Computed values

| Compound | Symmetry | System | Functional | Remark | Result | lab value |
|---|---|---|---|---|---|---|
| Nb5Pb | P2/m | - | r²SCAN+rVV10+SOC | - | calculated electronic band gap 0.00 eV | - |
| K2CdSiS3Te | Cm | - | rev-vdW-DF2 | doubtful: it includes the strain energy of another functional's geometry | formation enthalpy -0.88 eV per atom | - |
| MoTa4Ti | C2/m | +1.5% strain along [100], no Poisson relaxation | PET-OMat-S (machine-learned potential) | - | softest optical mode frequency at q = 0 (negative if unstable) 94.51 cm^-1 | - |
| CdCo2O3 | P3m1 | - | TM | not the ground state | volume per atom 13.1 Å^3/atom | - |
| Ag7Ni | Fm-3m | - | PET-OMat-S (machine-learned potential) | - | bulk modulus K 99 GPa | - |
| full-Heusler Co2FeSi | - | - | WC | - | DOS within ~0.2 eV of E_F 1.208 states/eV per atom; Fermi-surface average of v_F 2.091 10⁵ m/s; spin polarisation near the Fermi level -68.74 %; largest atomic spin magnetic moment 2.720 μB | ordered moment = 2.6 μB (L2_1 full Heusler, for Fe, 300 K, XMCD at L2) |
| GaAl2B2N5 | R3m | - | PET-MAD-S 1.6 (machine-learned potential) | - | polycrystalline shear modulus in the Voigt-Reuss-Hill approximation 127.5 GPa; Young's modulus E in the Hill approximation 325.7 GPa; stiffness matrix element C11 390.5 GPa; stiffness matrix element C12 203.1 GPa; stiffness matrix element C13 90.10 GPa; stiffness matrix element C33 657.6 GPa | - |
| Li2S2ScSe2Tl | P1 | under uniaxial strain of -0.75% in the [010] direction | GW (G0W0 from r²SCAN) | - | calculated electronic band gap 3.05 eV | - |
| Ti4GaSn | P-6m2 | -3% biaxial strain in the (11-20) plane | PET-OMAD-S (machine-learned potential) | - | E_strained − E_unstrained 20.88 meV atom⁻¹; average in-plane normal stress (+ tensile, − compressive) -7.085 GPa | - |
| RuTa | P4/nmm | - | DFT-r2SCAN | - | volume per atom 16.0 Å^3/atom | RuTa (P4/mmm): volume = 15.79 Å³/atom (diffraction) |
| hafnium silicate | F-43m | - | DFT-PBEsol | - | softest optical mode frequency at q = 0 (negative if unstable) 47.23 cm^-1 | - |
| HfS6TiZr | P3m1 | under uniaxial strain of -0.75% in the [11-20] direction | HSE06+D3(BJ) | - | calculated lowest direct band-gap energy E_dir 1.061 eV; E_strained − E_unstrained 0.547 meV atom⁻¹; longitudinal stress in uniaxial tension (+) or compression (−) -1.159 GPa | - |
| LaNiSn | P4/nmm | - | DFT-PBEsol | - | bulk modulus K 71 GPa | - |
| GaMgYZn2 | I-4m2 | - | MACE-MPA-0 (machine-learned potential) | - | softest optical mode frequency at q = 0 (negative if unstable) 88.13 cm^-1 | - |
| SrOs2O6 | P-31m | +1.5% biaxial strain in the (0001) plane | r²SCAN-L | - | E_strained − E_unstrained 4.800 meV atom⁻¹; average in-plane normal stress (+ tensile, − compressive) 3.975 GPa | - |
| LuO8TaTi2 | I-4m2 | - | DFT-PBEsol | - | static refractive index n(0) averaged over directions 2.297; signed birefringence (n_ε − n_ω) 0.216 | - |
| ordered Rb0.5K0.5O | C2/c | under uniaxial strain of +2.25% in the [001] direction | DFT-HSE06 | - | calculated lowest direct band-gap energy E_dir 3.703 eV; E_strained − E_unstrained 1.064 meV atom⁻¹; longitudinal stress in uniaxial tension (+) or compression (−) 0.743 GPa | - |
| BePSb3Si2Zn | P1 | - | DFT-HSE06 | - | effective mass of electrons 0.40 m_e | - |
| Ge3Se3SnTe | Pm | - | r²SCAN+rVV10 | - | mean nearest-neighbour (NN) distance of selenium for a coordination number of 3 2.604 angstrom | - |
| CdIn2GeSb4 | I-42m | - | DFT-PBEsol | - | formation enthalpy 0.00 eV per atom | - |
| ordered SiTe0.5S1.5 | Cm | - | AFQMC | - | crystal binding energy relative to isolated atoms 4.054 eV per atom | - |
| NbSc4Si4V3 | I-42m | - | PBEsol+SOC | - | calculated electronic band gap 0.00 eV | - |
| CaLaCu | Cmcm | - | DFT-r2SCAN | - | DOS within ~0.2 eV of E_F 0.913 states/eV per atom | - |
| AsBaFMg | P4/nmm | - | DFT-HSE06 | - | formation enthalpy -2.23 eV per atom | - |
| InGa5Sb6 | P3m1 | - | DFT-r2SCAN | - | softest optical mode frequency at q = 0 (negative if unstable) 27.61 cm^-1 | - |
| Pt3S8W | P-3m1 | - | GFN1-xTB (tight binding) | doubtful: it relaxed to a cell whose proportions differ from the given one's by over 8% | DOS within ~0.4 eV of E_F 0.400 states/eV per atom | - |
| NbPdS2 | R-3m | - | PET-OMat-S (machine-learned potential) | without LO-TO splitting | highest-frequency Γ mode without LO–TO splitting 438 cm^-1 | - |
| BeCd2MgS4 | Pm | - | DFT-HSE06 | - | calculated lowest direct band-gap energy E_dir 3.034 eV | - |
| H2S2Sr | P-3m1 | - | rVV10 | - | volume per atom 21.6 Å^3/atom | - |
| Al3Nb2Pt | P3m1 | - | BLYP | - | DOS within ~0.2 eV of E_F 0.782 states/eV per atom | - |
| ScBiS3 | R3c | -1.6% uniaxial strain along [1-100] | DFT-r2SCAN | - | softest optical mode frequency at q = 0 (negative if unstable) 51.88 cm^-1 | - |
| MnNi2Pt | I-4m2 | - | DFT-PBEsol | - | net magnetization 0.77 μ_B/atom | - |